compound	symmetry	case	method	result	observed
Mg3Cd4O7	R3m	-	DFT-PBE	theoretical density 5.045 g/cm³; average nearest-neighbour interatomic distance 2.093 angstrom; lattice constant a 3.446 angstrom; lattice parameter c 60.93 angstrom; average nearest-neighbor distance at the 4-coordinate Cd site 2.201 angstrom	-
rhombohedral HfAlCSi	R3m, no. 160	-	DFT-PBE	theoretical density 7.079 g/cm³; average nearest-neighbour interatomic distance 2.312 angstrom; lattice constant a 3.178 angstrom; lattice parameter c 19.75 angstrom; average nearest-neighbor distance at the 3-coordinate Hf site 2.263 angstrom	-
trigonal lead silicide (Pb5Si3)	P3m1, no. 156	at 2 GPa	DFT-PBE	theoretical density 8.183 g/cm³; average nearest-neighbour interatomic distance 2.780 angstrom; mean radius of the first coordination shell around the lead site 3.306 angstrom	-
CsLaTe2	R-3m	-	DFT-PBEsol	theoretical density 5.243 g/cm³; average nearest-neighbour interatomic distance 3.358 angstrom; lattice constant a 4.689 angstrom; lattice parameter c 26.30 angstrom; average nearest-neighbor distance at the 6-coordinate Cs site 3.787 angstrom	-
hexagonal FeTe	P63/mmc	-	DFT-PBE	theoretical density 8.205 g/cm³; average nearest-neighbour interatomic distance 2.612 angstrom; lattice constant a 4.115 angstrom; lattice parameter c 5.064 angstrom; average nearest-neighbor distance at the 6-coordinate Te site 2.692 angstrom	a = 3.81, c = 5.66 Å (NiAs type (B8)); FeTe (P4/nmm): density 6.8 g/cm³
tetragonal PbSiGe2	P-4m2, no. 115	-	DFT-PBE	theoretical density 5.843 g/cm³; average nearest-neighbour interatomic distance 2.545 angstrom; lattice constant a 4.205 angstrom; lattice parameter c 6.116 angstrom; average nearest-neighbor distance at the 4-coordinate Pb site 2.724 angstrom	-
TaV2 Laves phase	Fd-3m, no. 227	-	DFT-r2SCAN	theoretical density 10.49 g/cm³; average nearest-neighbour interatomic distance 2.655 angstrom; lattice constant a 7.101 angstrom; average nearest-neighbor distance at the 16-coordinate Ta site 2.976 angstrom	a = 7.16 Å (diffraction)
ZnSnN2	P3m1	-	rev-vdW-DF2	theoretical density 6.362 g/cm³; average nearest-neighbour interatomic distance 2.054 angstrom; lattice constant a 3.406 angstrom; lattice parameter c 5.512 angstrom; average nearest-neighbor distance at the 4-coordinate Zn site 2.058 angstrom	-
trigonal Pt-Cu-Al compound Pt2CuAl2	P3m1, no. 156	-	DFT-PBEsol	theoretical density 10.87 g/cm³; average nearest-neighbour interatomic distance 2.482 angstrom; lattice constant a 4.164 angstrom; lattice parameter c 5.163 angstrom; average nearest-neighbor distance at the 11-coordinate Pt site 2.668 angstrom	-
orthorhombic hafnium tantalum silicide (HfTaSi)	Pnma, no. 62	-	DFT-PBEsol	theoretical density 12.46 g/cm³; average nearest-neighbour interatomic distance 2.628 angstrom; lattice constant a 6.914 angstrom; lattice parameter b 3.572 angstrom; lattice parameter c 8.362 angstrom; average nearest-neighbor distance at the 6-coordinate Ta site 2.668 angstrom	-
cubic hafnium selenide (HfSe2)	Pa-3, no. 205	-	PBE+D3(BJ)	theoretical density 7.987 g/cm³; average nearest-neighbour interatomic distance 2.679 angstrom; lattice constant a 6.540 angstrom; minimum nearest-neighbour distance for Hf 2.679 angstrom	HfSe2 (P-3m1): density 7.46 g/cm³
hexagonal ordered Sc0.5Ga0.5N	P-6m2, no. 187	-	DFT-PBEsol	theoretical density 4.894 g/cm³; average nearest-neighbour interatomic distance 2.041 angstrom; lattice constant a 3.535 angstrom; lattice parameter c 4.473 angstrom; average nearest-neighbor distance at the 5-coordinate Ga site 2.119 angstrom	-
rhombohedral ordered RuGe0.25Si0.75	R3, no. 146	-	DFT-PBE	theoretical density 8.552 g/cm³; average nearest-neighbour interatomic distance 2.411 angstrom; lattice constant a 6.724 angstrom; lattice parameter c 8.348 angstrom; average nearest-neighbor distance at the 13-coordinate Ru site 2.733 angstrom	-
monoclinic InB3Al2N6	Cm, no. 8	-	DFT-PBEsol	theoretical density 4.391 g/cm³; average nearest-neighbour interatomic distance 1.660 angstrom; lattice constant a 11.29 angstrom; lattice parameter b 2.830 angstrom; lattice parameter c 7.137 angstrom; lattice angle β of the conventional cell 108.9 degrees	-
trigonal TaSiC2	P3m1, no. 156	-	DFT-PBE	theoretical density 7.817 g/cm³; average nearest-neighbour interatomic distance 1.976 angstrom; lattice constant a 3.222 angstrom; lattice parameter c 11.02 angstrom; average nearest-neighbor distance at the 4-coordinate Ta site 2.077 angstrom	-
Ruddlesden–Popper Sr3V2O7	I4/mmm	-	DFT-PBE	theoretical density 5.201 g/cm³; average nearest-neighbour interatomic distance 2.104 angstrom; lattice constant a 3.874 angstrom; lattice parameter c 20.29 angstrom; average nearest-neighbor distance at the 6-coordinate V site 1.941 angstrom	a = 3.839, c = 20.262 Å (single crystal, single-crystal diffraction)
trigonal Ga2ScBN4	P3m1, no. 156	-	rev-vdW-DF2	theoretical density 5.195 g/cm³; average nearest-neighbour interatomic distance 1.810 angstrom; lattice constant a 3.045 angstrom; lattice parameter c 10.00 angstrom; average nearest-neighbor distance at the 3-coordinate Sc site 2.044 angstrom	-
cubic SiC7	P-43m, no. 215	-	DFT-PBE	theoretical density 3.364 g/cm³; average nearest-neighbour interatomic distance 1.635 angstrom; lattice constant a 3.811 angstrom; average nearest-neighbor distance at the 4-coordinate Si site 1.764 angstrom	-
L12 MnPt3	-	AFM, alternating (111) planes	DFT-PBEsol	theoretical density 18.25 g/cm³; average nearest-neighbour interatomic distance 2.741 angstrom	-
rhombohedral hafnium zirconium tungsten iodide (HfZr2WI12)	R-3m, no. 166	-	DFT (LDA)	theoretical density 5.037 g/cm³; average nearest-neighbour interatomic distance 2.737 angstrom; lattice constant a 7.845 angstrom; lattice parameter c 38.37 angstrom; average nearest-neighbor distance at the 2-coordinate I site 2.775 angstrom	-
orthorhombic cesium mercury selenide (CsHgSe)	Cmcm, no. 63	-	DFT-r2SCAN	theoretical density 5.982 g/cm³; average nearest-neighbour interatomic distance 3.131 angstrom; lattice constant a 7.041 angstrom; lattice parameter b 9.308 angstrom; lattice parameter c 6.989 angstrom; average nearest-neighbor distance at the 2-coordinate Hg site 2.869 angstrom	-
cubic lead niobium oxide (PbNbO3)	Pm-3m, no. 221	-	DFT-r2SCAN	theoretical density 8.646 g/cm³; average nearest-neighbour interatomic distance 2.197 angstrom; lattice constant a 4.059 angstrom; average nearest-neighbor distance at the 6-coordinate Nb site 2.029 angstrom	-
rhombohedral Na4TiSiF12	R-3m, no. 166	-	DFT-PBEsol	theoretical density 2.914 g/cm³; average nearest-neighbour interatomic distance 1.979 angstrom; lattice constant a 5.421 angstrom; lattice parameter c 26.59 angstrom; average nearest-neighbor distance at the 6-coordinate Ti site 1.864 angstrom	-
monoclinic scandium tantalum bismuth chloride (ScTaBi2Cl2)	P2/m, no. 10	-	PBE+D3(BJ)	theoretical density 8.201 g/cm³; average nearest-neighbour interatomic distance 2.661 angstrom; lattice constant a 6.456 angstrom; lattice parameter b 3.208 angstrom; lattice parameter c 6.989 angstrom; lattice angle β of the conventional cell 90.71 degrees	-
monoclinic Ge3S2Se	P2/m, no. 10	-	DFT-PBEsol	theoretical density 5.048 g/cm³; average nearest-neighbour interatomic distance 2.689 angstrom; lattice constant a 6.625 angstrom; lattice parameter b 3.824 angstrom; lattice parameter c 9.374 angstrom; lattice angle β of the conventional cell 90.02 degrees	-
rhombohedral ZnGeN2	R3m, no. 160	-	DFT-PBEsol	theoretical density 5.980 g/cm³; average nearest-neighbour interatomic distance 1.873 angstrom; lattice constant a 3.183 angstrom; lattice parameter c 15.76 angstrom; mean radius of the first coordination shell around the germanium site 1.780 angstrom	-
In2SeS	P3m1	P3m1 order with 33% unlike pairs	PBE+D3(BJ)	theoretical density 5.066 g/cm³; average nearest-neighbour interatomic distance 2.598 angstrom; lattice constant a 3.956 angstrom; lattice parameter c 32.96 angstrom	-
cubic perovskite CsSnBr3	-	uniaxially strained by +1% along [110]	DFT-PBE	theoretical density 3.941 g/cm³; average nearest-neighbour interatomic distance 3.196 angstrom; shortest center-to-vertex distance in the Cs coordination polyhedron 4.152 angstrom; maximum distance from Cs to its first-shell neighbors 4.221 angstrom; average Poisson strain -0.356 %	-
beta-SnTe	-	-	DFT-PBEsol	theoretical density 6.575 g/cm³; average nearest-neighbour interatomic distance 3.145 angstrom; lattice constant a 6.290 angstrom; average nearest-neighbor distance at the 6-coordinate Te site 3.145 angstrom	density 6.5 g/cm³, a = 6.327 Å (β, cubic)
trigonal ordered Sc0.5Al0.5N	P-3m1, no. 164	-	DFT-PBEsol	theoretical density 4.253 g/cm³; average nearest-neighbour interatomic distance 2.126 angstrom; lattice constant a 3.021 angstrom; lattice parameter c 14.81 angstrom; average nearest-neighbor distance at the 6-coordinate Al site 2.088 angstrom	-
tetragonal ordered Ti0.75Zr0.25O2	P-4m2, no. 115	-	DFT-r2SCAN	theoretical density 4.919 g/cm³; average nearest-neighbour interatomic distance 1.940 angstrom; lattice constant a 3.436 angstrom; lattice parameter c 10.38 angstrom; average nearest-neighbor distance at the 4-coordinate Ti site 1.922 angstrom	-
hexagonal copper scandium lead oxide (CuSc2PbO6)	P-6m2, no. 187	-	DFT-PBE	theoretical density 5.903 g/cm³; average nearest-neighbour interatomic distance 2.049 angstrom; lattice constant a 3.632 angstrom; lattice parameter c 11.24 angstrom; average nearest-neighbor distance at the 5-coordinate Cu site 1.992 angstrom	-